## Hg<sub>3</sub>AsCl<sub>3</sub> in Pm, No. 6
HSE06 results
theoretical band gap E<sub>g</sub>: 1.18 eV

## Hg<sub>2</sub>Cd<sub>5</sub>S<sub>7</sub> in I-4m2, No. 119
HSE06 results
remark: without LO-TO splitting
highest phonon wavenumber at q = 0 (without LO–TO splitting): 294 cm^-1

## HgB<sub>2</sub>GeO<sub>6</sub> in R-3, No. 148, -0.75% biaxial strain in the (11-20) plane
MS-PBEl results
theoretical band gap E<sub>g</sub>: 2.44 eV

## Nb4WCr3N4 in Amm2, +0.5% uniaxial strain along [100]
MACE-MPA-0 (machine-learned potential) results
strain energy: 0.267 meV atom⁻¹
σ (uniaxial, tension positive): 1.494 GPa

## La5Ag4Zn in P4/mmm
PBEsol results
V/N: 26.1 Å^3/atom

## C<sub>3</sub>H<sub>7</sub>NO<sub>2</sub> in P-1, No. 2, at 2 GPa
r²SCAN+D3(BJ)-ATM results
V/N: 7.7 Å^3/atom
experiment: C3H7NO2 (P-1) at ambient pressure: volume 9.91 Å³/atom (diffraction)

## SiC<sub>2</sub>N<sub>4</sub> in Pn-3m, No. 224, +3.6% biaxial strain in the (111) plane, other dimensions held
r²SCAN+rVV10 results
onset of the high-absorption region (α ≥ 10/μm): 4.763 eV
reflectance R at λ = 589 nm: 6.639 %
index of refraction at 589 nm: 1.694
589 nm extinction coefficient: 0.000
index of refraction at 193 nm: 1.217
193 nm extinction coefficient: 1.252

## NbWS3Se in P3m1
r²SCAN-L results
density of states within about 0.4 eV of the Fermi energy: 0.385 states/eV per atom

## GeCl<sub>3</sub>F<sub>3</sub>Si in C2/m, No. 12, at 3 GPa
r²SCAN+D3(BJ) results
V/N: 19.4 Å^3/atom

## Au<sub>2</sub>ZnGa<sub>3</sub> in Pn-3m, No. 224
optB88-vdW results
formation energy per atom: -0.20 eV/atom

## rutile NbO<sub>2</sub>
PET-OMat-S (machine-learned potential) results
Θ<sub>D</sub> (elastic): 591.2 K
experiment: NbO2 (low-temperature phase (distorted rutile), I41/a): Debye temperature 596 K (from elastic constants)

## Y<sub>2</sub>AsBi in P4/mmm, No. 123
MACE-MPA-0 (machine-learned potential) results
V/N: 28.5 Å^3/atom

## Pr2ZrO2 in I4/mmm
PBEsol results
remark: doubtful: the cells may be in different spin or electronic states, so their differences needn't come from the stated change
density: 6.431 g/cm3
mean NN distance: 2.535 Å
unit cell dimension a: 3.897 Å
lattice parameter c: 13.77 Å

## Y<sub>5</sub>Rh<sub>2</sub>O<sub>12</sub> in C2/m, No. 12, at 4 GPa
HSE06 results
max. atomic spin moment m<sub>s</sub>: 0.819 μB

## Ta4Nb5 in P-3m1
HSE06 results
V/N: 17.9 Å^3/atom

## Ba<sub>2</sub>LaSbO<sub>6</sub> in R-3, No. 148, -1.5% biaxial strain in the (0001) plane, other dimensions held
HSE06@PBE results
theoretical smallest valence-to-conduction band gap at the same k-point: 6.210 eV

## Ta<sub>3</sub>W<sub>4</sub> in I4/mmm, No. 139
PBEsol results
density of states within about 0.2 eV of the Fermi energy: 0.583 states/eV per atom
Voigt–Reuss–Hill shear modulus: 104.2 GPa
modulus of elasticity (Hill average): 277.3 GPa
elastic tensor component C<sub>11</sub>: 435.9 GPa
elastic tensor component C<sub>12</sub>: 193.6 GPa
elastic tensor component C<sub>13</sub>: 189.4 GPa

## Co5Fe3 in Cmmm
PBEsol results
remark: doubtful
V/N: 10.8 Å^3/atom

## MnCo<sub>3</sub>Ga<sub>2</sub> in P-3m1, No. 164
r2SCAN results
magnetization M: 0.82 μB/atom

## GaSb in P42/mnm
r2SCAN results
V/N: 30.5 Å^3/atom

## Sb2AsTe2 in C2/m
r²SCAN+D3(BJ) results
first-shell ⟨d⟩ at the Te site: 2.925 Å

## Ti3Pt in Pm-3n
LAK results
V/N: 16.3 Å^3/atom
experiment: volume 15.91 Å³/atom (diffraction)

## MoIrCo5Al in Amm2, -1.5% biaxial strain in the (100) plane
r2SCAN results
V/N: 11.4 Å^3/atom

## AlB2P3 in P63mc
r2SCAN results
median of the energy distribution of optical transitions: 5.604 eV

## CuAuAl<sub>2</sub>Se<sub>4</sub> in I-4, No. 82, at 1 GPa
r2SCAN results
theoretical band gap E<sub>g</sub>: 1.13 eV

## Ni<sub>3</sub>In in I4/mmm, No. 139
WC results
remark: doubtful: it includes the strain energy of another functional's geometry
formation energy per atom: -0.08 eV/atom
experiment: Ni3In (P63/mmc): formation enthalpy -46.93 kJ/mol, or -0.1216 eV/atom (298.15 K, experimental value quoted from Schmid)

## Cd4CuO5 in R3m, at 8 GPa
r2SCAN results
density of states within about 0.2 eV of the Fermi energy: 0.242 states/eV per atom
degree of spin polarisation around E<sub>F</sub>: -88.30 %
max. atomic spin moment m<sub>s</sub>: 0.610 μB

## FeNiSe<sub>4</sub> in P2<sub>1</sub>/c, No. 14
WC results
theoretical band gap E<sub>g</sub>: 0.00 eV

## Ni<sub>7</sub>Ga in I4/mmm, No. 139
rMS-RPBEl results
density of states within about 0.2 eV of the Fermi energy: 0.989 states/eV per atom
degree of spin polarisation around E<sub>F</sub>: -57.01 %
max. atomic spin moment m<sub>s</sub>: 0.671 μB

## MgS in R3m, No. 160
r2SCAN results
Θ<sub>D</sub> (elastic): 377.6 K

## LiNbO3-type LiTaO<sub>3</sub>, -1% uniaxial strain along [1-100]
HSE06 results
unit cell dimension a: 5.103 Å
lattice parameter c: 13.82 Å
density: 7.497 g/cm3
mean NN distance: 1.932 Å
shortest Ta–neighbor distance in the first coordination shell: 1.907 Å
distance from Ta to its farthest first-shell neighbor: 2.069 Å
experiment: unstrained LiTaO3 (R3c): a = 5.159, c = 13.745 Å (powder XRD), density 7.3 g/cm³

## Zr<sub>3</sub>SiAs in Cmcm, No. 63
PET-OMat-S (machine-learned potential) results
V/N: 21.1 Å^3/atom